Computed values

compound; symmetry; method; volume per atom [A^3/atom]; lab value
CaPd4Al; P6/mmm, #191; r²SCAN; 18; -
A15 Ta3Sb; -; r²SCAN; 18; volume = 18.24 Å³/atom (diffraction)
SbPSeS2; P21/c; r2SCAN+D4; 26; -
Fe2RhPd; P4mm, #99; r²SCAN; 13; -
Sc5Ge4; Pnma, #62; r²SCAN; 20; -
Ge3I4Br2; P-3m1, #164; r2SCAN+D4; 34; -
Ag3SBr (silver sulfide bromide); Cmcm, #63; r2SCANh; 23; -
BeZrN2; P3m1, #156; HSEsol; 10; -